Calculations on simple cubic selenium (Pm-3m) with revPBE+D3(BJ) yield a density of states N(E) averaged over approximately E_F ± 0.2 eV of 0.466 states/eV per atom and a mean carrier speed at the Fermi energy of 16.54 10⁵ m/s. Calculations on HfNb (R-3m) with DFT-PBEsol yield a density of states N(E) averaged over approximately E_F ± 0.2 eV of 1.419 states/eV per atom, a mean carrier speed at the Fermi energy of 4.942 10⁵ m/s and a ΔE relative to C2/m of 40.30 meV atom⁻¹. With DFT (LDA), we obtain for Ta2NbN3 (Cm) (biaxial ε_∥ = -2.4%, (001) plane) (remark: doubtful) a density of states N(E) averaged over approximately E_F ± 0.2 eV of 0.061 states/eV per atom. Calculations on niobium phosphide (P-6m2) with PW91 yield a density of states N(E) averaged over approximately E_F ± 0.2 eV of 0.292 states/eV per atom and a mean carrier speed at the Fermi energy of 3.093 10⁵ m/s. Calculations on a sheet of VS2 with revPBE (remark: doubtful) yield a density of states N(E) averaged over approximately E_F ± 0.2 eV of 0.463 states/eV per atom and a maximum site-projected spin moment of 0.672 μ_B. With DFT-r2SCAN, we obtain for HfN (P63/mmc) (+1.6% uniaxial strain along [0001], other dimensions held) a density of states N(E) averaged over approximately E_F ± 0.2 eV of 0.261 states/eV per atom, a strain energy of 5.011 meV atom⁻¹ and an axial stress under uniaxial loading (tensile positive) of 9.205 GPa. With DFT-PBEsol, we obtain for InLiS (P4/mmm) a density of states N(E) averaged over approximately E_F ± 0.2 eV of 0.310 states/eV per atom. Calculations on TiSnTe4 (P2/m) (cell parameters taken from TiPtTe4) with DFT-PBE yield a density of states N(E) averaged over approximately E_F ± 0.2 eV of 0.520 states/eV per atom. Calculations on ordered Si0.5Sn0.5 (Fm-3m) (biaxial ε_∥ = +1.5%, (001) plane) with DFT-PBE yield a density of states N(E) averaged over approximately E_F ± 0.2 eV of 0.553 states/eV per atom, a mean carrier speed at the Fermi energy of 12.47 10⁵ m/s, a strain energy of 5.821 meV atom⁻¹ and a mean in-plane stress (negative in compression) of 2.566 GPa. With DFT-PBEsol, we obtain for ScTiBiAlO6 (R3) (-0.8% biaxial strain in the (0001) plane) (remark: doubtful: the cells may differ in a second way, such as a distortion that only some of them made, so their differences needn't come from the stated change) a density of states N(E) averaged over approximately E_F ± 0.2 eV of 0.425 states/eV per atom, a degree of spin polarisation around E_F of 37.61 %, a maximum site-projected spin moment of 0.185 μ_B, a strain energy of 3.095 meV atom⁻¹ and a mean in-plane stress (negative in compression) of 1.198 GPa. Calculations on Th2In (I4/mcm) with DFT-PBEsol yield a density of states N(E) averaged over approximately E_F ± 0.2 eV of 0.999 states/eV per atom. Experiment gives CoPt (P4/mmm) an ordered moment of 1.7 μB (for Co, on a powder). With revTPSS, we obtain for CoPt (Pm-3m) (cell parameters taken from CoFe) a density of states N(E) averaged over approximately E_F ± 0.2 eV of 1.632 states/eV per atom, a degree of spin polarisation around E_F of -55.61 % and a maximum site-projected spin moment of 1.602 μ_B.